Computed values

compound  space group  functional  volume [Å³ per atom]  experiment
elpasolite Cs2NaFeCl6  -  DFT-r2SCAN  28  volume 27.64 Å³/atom (300 K, diffraction)
Na2CdSnS4  C2  DFT-PBEsol  26  -
Ti2SnC MAX phase  -  DFT-PBEsol  15  -
monoclinic MoO2  P2_1/c  DFT-PBE  11  volume 10.96 Å³/atom (diffraction)
Tl2Cu2SnS4  Ibam  rVV10  24  volume 22.58 Å³/atom (175 K, diffraction)
Nd2Zr2O7  Fd-3m  revPBE  14  volume 13.86 Å³/atom (diffraction)
RhSn2  I4/mcm  PET-MAD (a learned potential that was trained on r2SCAN), at its own relaxed structure and not DFT's  20  volume 19.25 Å³/atom (diffraction)
CsCl-type YAg  -  DFT-HSE06  24  volume 23.52 Å³/atom (diffraction)
1T-GeI2  -  DFT-HSE06  40  GeI2 (P-6m2): volume 32.94 Å³/atom (diffraction)
Tl3VS4  I-43m  r2SCAN+D4  27  volume 26.41 Å³/atom (diffraction)
3R-CuCrO2  -  revPBE+D3  11  volume 10.91 Å³/atom (diffraction)
ScRh3  Pm-3m  rVV10  15  volume 14.83 Å³/atom (diffraction)
hexagonal P4O10  R3c  SCAN  15  volume 14.59 Å³/atom (diffraction)
Bi4Si3O12  I-43d  RPBE  16  volume 14.32 Å³/atom (diffraction)
RhSb3  Im-3  DFT-r2SCAN  25  volume 24.59 Å³/atom (diffraction)
CoP3  Im-3  r2SCANh  14  volume 14.33 Å³/atom (diffraction)